Calculated properties

## VPd (space group Pmma, No. 51), +1.5% axial strain along [100] at fixed cross-section
DFT (PBEsol) results
density of states within about 0.2 eV of the Fermi level: 1.262 states/eV per atom
mean Fermi velocity: 2.695 10⁵ m/s
energy relative to the unstrained cell: 3.604 meV/atom
uniaxial stress, positive in tension: 5.328 GPa

## ZrHfMo (space group P3m1, No. 156)
r2SCAN meta-GGA results
density of states within about 0.2 eV of the Fermi level: 0.939 states/eV per atom
Drude plasma energy (mean over directions): 4.657 eV
Drude plasma energy (in the basal plane): 3.358 eV
Drude plasma energy (along c): 6.521 eV
resistivity times mean free path, ρλ (mean over directions): 10.59 10⁻¹⁶ Ω m²
resistivity times mean free path, ρλ (in the basal plane): 18.32 10⁻¹⁶ Ω m²

## XA-type Mn₂FeAl
HSE06 hybrid DFT results
density of states within about 0.2 eV of the Fermi level: 0.382 states/eV per atom
spin polarisation near the Fermi level: -40.21 %
largest spin moment on one atom: 4.302 μB

## CoRh₂Ni (space group I-4m2, No. 119)
r2SCAN meta-GGA results
density of states within about 0.2 eV of the Fermi level: 0.895 states/eV per atom
mean Fermi velocity: 2.834 10⁵ m/s
spin polarisation near the Fermi level: -49.06 %
largest spin moment on one atom: 2.263 μB

## 1T-ZrTe2 (space group P-3m1), +1.5% uniaxial strain along [1-100]
rVV10 results
density of states within about 0.2 eV of the Fermi level: 0.310 states/eV per atom
mean Fermi velocity: 4.017 10⁵ m/s
energy relative to the unstrained cell: 1.247 meV/atom
uniaxial stress, positive in tension: 0.889 GPa

## In4BSb5 (space group R3m)
DFT (PBEsol) results
density of states within about 0.2 eV of the Fermi level: 0.099 states/eV per atom
shear modulus (Hill average): 20.46 GPa
Young's modulus (Hill average): 53.64 GPa
elastic constant C11: 70.89 GPa
elastic constant C12: 34.29 GPa
elastic constant C13: 29.67 GPa

## VWAl (space group Cmcm, No. 63)
optB88-vdW results
density of states within about 0.2 eV of the Fermi level: 0.469 states/eV per atom

## Ag2SnSe3 (space group Imm2)
MS-B86bl results
density of states within about 0.2 eV of the Fermi level: 0.092 states/eV per atom

## hcp aluminum
DFT (PBEsol) results
density of states within about 0.2 eV of the Fermi level: 0.411 states/eV per atom
mean Fermi velocity: 15.07 10⁵ m/s
Drude plasma energy (mean over directions): 12.77 eV
Drude plasma energy (in the basal plane): 12.53 eV
Drude plasma energy (along c): 13.23 eV
resistivity times mean free path, ρλ (mean over directions): 4.761 10⁻¹⁶ Ω m²
experiment: Al (Fm-3m): plasma energy = 12.5 eV (Drude fit to optical data), plasma energy = 15 eV, plasma energy = 12.3 eV (Drude fit to optical data), product of resistivity and mean free path = 7.6 10⁻¹⁶ Ω m² (single crystal, by Fuchs' model, residual resistivity against thickness)

## RhPt₂Zn (space group P4/mmm, No. 123)
rMS-RPBEl results
density of states within about 0.2 eV of the Fermi level: 0.751 states/eV per atom
mean Fermi velocity: 4.523 10⁵ m/s

## PdCu₄Sn (space group F-43m, No. 216)
DFT (PBEsol) results
density of states within about 0.2 eV of the Fermi level: 0.484 states/eV per atom
Drude plasma energy (mean over directions): 5.977 eV
resistivity times mean free path, ρλ (mean over directions): 9.175 10⁻¹⁶ Ω m²

## Nb₅Ni (space group Cmmm, No. 65), (001)-plane biaxial strain: +1%
r2SCAN meta-GGA results
density of states within about 0.2 eV of the Fermi level: 0.972 states/eV per atom
energy relative to the unstrained cell: 2.941 meV/atom
mean in-plane stress, positive in tension: 2.596 GPa